* cubic Fr2KScCl6 in Fm-3m, No. 225: HSE06 atomic volume 33.8 Å³ per atom
* hexagonal IrSb in P63mc, No. 186: PBEsol mean density of states in a window of roughly ±0.2 eV centred on EF 0.455 states/eV per atom, average Fermi velocity 7.105 10⁵ m/s, total energy with respect to the P63/mmc structure 522.2 meV/atom
* cubic TiAg in Pm-3m, No. 221, constrained to the TiRu lattice: HSE06 computed band gap 0.00 eV
* orthorhombic niobia in Pmma, No. 51: MACE-MPA-0 (machine-learned potential) atomic volume 13.2 Å³ per atom [experimental value: Nb2O5 (C2/c): volume = 11.91 Å³/atom (diffraction)]
* Pu2SOBr2 in P-4m2: SevenNet-l3i5 (machine-learned potential) minimum optical phonon frequency ω_min at the Γ point (imaginary modes negative) -109.8 1/cm
* rhombohedral Li7NbO6 in R3, No. 146, +2% (11-20) biaxial strain, out-of-plane dimension fixed: PBEsol harmonic mean of the directional hole effective masses 1.248 m₀, strain energy 4.341 meV/atom, average of the two in-plane principal stresses (tension taken as positive) 4.294 GPa
* tetragonal Sr2Sc2O5 in P4/mmm, No. 123, uniaxial strain ∥ [100]: -3%: DD-RSH-CAM computed band gap 4.92 eV
* trigonal SrRuTeO6 in P-31c, No. 163: MACE-MPA-0+D3(BJ) (machine-learned potential) polycrystalline shear wave velocity 2.688 km/s, elastic Debye temperature θD 366.9 K